First-principles data

Crystal  Symmetry  System  Method  Remark  Result  experimental value
titanium (Ti)  P6/mmm, no. 191  (0001)-plane biaxial strain: -1.5%  PET-OMat-S (machine-learned potential)  without LO-TO splitting  highest Γ-point phonon frequency 212 1/cm  -
rock-salt hafnium carbide  -  -  PBE  -  cell volume per atom 12.6 Å^3/atom  -
calcium cyanamide (CaCN₂)  R3̄m, no. 166  under biaxial strain of +1.5% in the (0001) plane, other dimensions fixed  PET-MAD-S 1.6 (machine-learned potential)  -  min. optical phonon freq. at Γ (imag. as negative) 227.3 1/cm  -
α-magnesium antimonide  -  pressure: 3 GPa  PBEsol  doubtful: the gap is so narrow that the bands may be crossed or inverted  calculated smallest valence-to-conduction band gap at the same k-point 1.197 eV  -
calcium fluoride (CaF₂)  Fm3̄m, no. 225  -  PBE0@PBE  -  calculated energy band gap 10.29 eV  band gap 12.0 eV (fluorite)
cadmium sulfide (CdS)  P6₃/mmc, no. 194  -  PBEsol  without LO-TO splitting  highest Γ-point phonon frequency 264 1/cm  CdS (F-43m): highest zone-centre phonon 246 cm⁻¹ (film, 4.1 nm, 100 K, in situ resonant Raman)
wurtzite AlP  P63mc  -  PBEsol  -  volumetric mass density 2.351 g cm⁻³; average nearest-neighbor distance ⟨dNN⟩ 2.367 Å; lattice parameter a 3.862 Å; c-axis length 6.340 Å; ⟨dNN⟩ (Al site, 4-fold coordination) 2.369 Å  AlP (cubic, F-43m): density 2.4 g/cm³ (300 K)
ordered Na₁.₅Li₁.₅Sb  P6̄m2, no. 187  -  PBEsol  doubtful  ε(0) 16.6  -
O3-NaScO2  R-3m  at 8 GPa  HSEsol  -  calculated energy band gap 5.80 eV  -
niobium carbide (NbC)  Fm3̄m, no. 225  with the lattice vectors of VC  LDA  without LO-TO splitting  highest Γ-point phonon frequency 808 1/cm  -
fluorite-type lanthanum dihydride  Fm3̄m, no. 225  -  r2SCAN  -  electrical resistivity at 300 K 21.7 μΩ cm  resistivity 30 μΩ cm (295 K)
TaMo2  P-3m1  -  PET-MAD-S 1.6 (machine-learned potential)  without LO-TO splitting  highest Γ-point phonon frequency 191 1/cm  -
Mo₃Ag  P4/mmm, no. 123  -  PET-OMAD-S (machine-learned potential)  without LO-TO splitting  highest Γ-point phonon frequency 263 1/cm  -
CaTl3  Pm-3m  -  PBEsol  -  cell volume per atom 27.0 Å^3/atom  volume 27.54 Å³/atom (diffraction)
wurtzite cadmium selenide  -  pressure: 1 GPa  PBEsol  -  hole conductivity effective mass (directional harmonic mean) 0.170 m_e  CdSe (P63mc) at ambient pressure: hole mass 0.6 m_e (density-of-states)
AgRh  P4/mmm  -  PBE  doubtful  total magnetic moment per atom 0.32 Bohr magnetons per atom  -
MoAg₂  Immm, no. 71  -  WC  -  mean density of states in a window of roughly ±0.2 eV centred on EF 1.034 states/eV per atom; average vF 2.934 10⁵ m/s; spin polarization around the Fermi energy 30.66 %; maximum atom-resolved spin moment 0.524 μ_B  -
TaIrRh₂  P4/mmm, no. 123  -  PBE  -  mean density of states in a window of roughly ±0.2 eV centred on EF 0.475 states/eV per atom; average vF 5.472 10⁵ m/s  -
B₂NP  P3m1, no. 156  pressure: 1.5 GPa  PET-OMat-S (machine-learned potential)  -  cell volume per atom 8.7 Å^3/atom  -
NbMo₂Al  P4/mmm, no. 123  -  PBEsol  -  electrical resistivity at 300 K 51.4 μΩ cm  -
RhPtAl2  P4/mmm  -  PBEsol  -  mean density of states in a window of roughly ±0.2 eV centred on EF 0.384 states/eV per atom; average vF 5.934 10⁵ m/s; elastic stiffness constant C11 216.2 GPa; elastic stiffness constant C12 235.3 GPa; elastic stiffness constant C13 155.8 GPa; elastic stiffness constant C33 336.6 GPa  -
hafnon (hafnium silicate)  -  -  PBEsol  -  bulk modulus B 235 GPa  -
YAlN₂  P3m1, no. 156  (0001)-plane biaxial strain: +2%  PBEsol  -  calculated energy band gap 1.72 eV  -
WV2  Fd-3m  -  r2SCAN  without LO-TO splitting  highest Γ-point phonon frequency 458 1/cm  -
full-Heusler YPd₂Sn  -  -  LAK  -  cell volume per atom 20.4 Å^3/atom  volume 18.96 Å³/atom (diffraction)
Cu3Au-type NbIr₃  -  -  revPBE  -  elastic stiffness constant C44 242.7 GPa; νH 0.238; polycrystalline longitudinal sound velocity 5.604 km s⁻¹; aggregate shear-wave velocity VS 3.287 km s⁻¹; Debye temperature from elastic wave velocities 438.3 K  -
L12 scandium trialuminide  Pm3̄m, no. 221  -  PBEsol  -  volumetric mass density 3.099 g cm⁻³; average nearest-neighbor distance ⟨dNN⟩ 2.879 Å; lattice parameter a 4.071 Å; ⟨dNN⟩ (Al site, 12-fold coordination) 2.879 Å  density 3.032 g/cm³ (X-ray density), a = 4.103 Å (L12 ordered cubic, 300 K)
wurtzite beryllium sulfide  -  -  PET-OMAD-S (machine-learned potential)  -  cell volume per atom 14.2 Å^3/atom  -
rhombohedral barium titanate  R3m, no. 160  +3% strain applied along the [0001] axis  r2SCAN  doubtful  hole conductivity effective mass (directional harmonic mean) 1.265 m_e  -
rock-salt zirconium nitride  Fm3̄m, no. 225  (001)-plane biaxial strain: -2%  PBEsol  -  volumetric mass density 7.654 g cm⁻³; average nearest-neighbor distance ⟨dNN⟩ 2.231 Å; shortest center-to-vertex distance in the Zr coordination polyhedron 2.231 Å; first-shell Zr bond distance (max.) 2.294 Å; strain along the (001) plane normal 0.790 %  unstrained ZrN (Fm-3m): density 7.32 g/cm³ (theoretical density)
layered alpha-lithium aluminate  -  -  PBE  -  calculated smallest valence-to-conduction band gap at the same k-point 6.268 eV  -
B2PSb  P-4m2  at 4 GPa  PBEsol  -  lattice parameter a 3.399 Å; c-axis length 4.874 Å; volumetric mass density 5.141 g cm⁻³; average nearest-neighbor distance ⟨dNN⟩ 2.045 Å; shortest center-to-vertex distance in the Sb coordination polyhedron 2.199 Å; first-shell Sb bond distance (max.) 2.199 Å  -